Computed values

Within SevenNet-0 (machine-learned potential), GeCu3O4 (Pc) is found to have a formation energy per atom of -0.83 eV/atom. trigonal MgLaCu₂Sb₂ (P3̄m1, no. 164) was studied in PBEsol, where its formation energy per atom equals -0.51 eV/atom. tetragonal CdZr₂Mo (P4/mmm, no. 123) was studied in LAK (remark: doubtful), where its average Fermi velocity equals 3.426 10⁵ m/s. Within HSE06, In3AlN2As2 (Cm) is found to have a mean density of states in a window of roughly ±0.2 eV centred on EF of 0.090 states/eV per atom. Within MACE-MPA-0 (machine-learned potential), hexagonal ZrNi₇ (P6̄m2, no. 187) is found to have a formation energy per atom of -0.14 eV/atom. Within rVV10, orthorhombic C₂H₆Cl₅TaTe (Cmc2₁, no. 36) (remark: doubtful) is found to have an electron effective mass of 4.52 m0. Within MGGAC, monoclinic Mg₂PbZnTe₄ (Cm, no. 8) is found to have a hole effective mass mh* harmonically averaged over directions of 0.580 m0. Within LDA, orthorhombic Co₄IrPtNi₂Al₈ (Fmm2, no. 42) is found to have a mean density of states in a window of roughly ±0.4 eV centred on EF of 0.581 states/eV per atom and a maximum site-projected spin moment of 0.001 μ_B. orthorhombic RhNiTi₂Al₄ (Imm2, no. 44) was studied in SevenNet-0 (machine-learned potential) (remark: doubtful: it relaxed to a cell whose proportions differ from the given one's by over 8%), where its lowest zone-center optical phonon frequency (negative if imaginary) equals 49.10 cm^-1. Within r²SCAN+rVV10, VMo2PtSe8 (P2/m) is found to have an atomic volume of 21.1 Å3/atom. tetragonal TiRh (P4/mmm, no. 123) was studied in r2SCAN, where its cell parameter a equals 2.941 Å, its c-axis length equals 3.413 Å, its density equals 8.481 g cm⁻³, its mean nearest-neighbour distance equals 2.690 Å, its d_min(Ti–first shell) equals 2.690 Å and its longest Ti–neighbour distance in the first coordination sphere equals 2.941 Å. In the lab, it shows a = 2.951, c = 3.354 Å (diffraction). In the lab, TiRh (phase not stated) shows a density of 8.31 g/cm³. Within HSE06+D3(BJ), trigonal Sn₃Pt₂Se₁₀ (P3̄m1, no. 164) (-2% biaxial strain in the (0001) plane) is found to have a computed lowest direct bandgap of 1.495 eV. Within r2SCAN, tetragonal Tl₂SbBi (P4̄m2, no. 115) is found to have an atomic volume of 39.3 Å3/atom. VPt2Al4 (R-3m) was studied in r2SCAN (remark: not the ground state), where its elastic stiffness constant C33 equals 296.6 GPa, its elastic stiffness constant C44 equals 72.87 GPa, its maximum site-projected spin moment equals 2.320 μ_B, its νH equals 0.271, its speed of sound (longitudinal, polycrystalline) equals 5.702 km/s and its speed of sound (shear waves, polycrystal) equals 3.194 km/s. tetragonal LaCuAuGe₂ (I4̄m2, no. 119) was studied in PBEsol, where its bulk modulus B equals 106 GPa. Within rev-vdW-DF2, rhombohedral TiSnZrS₃Se₃ (R3, no. 146) is found to have a formation energy per atom of -1.03 eV/atom.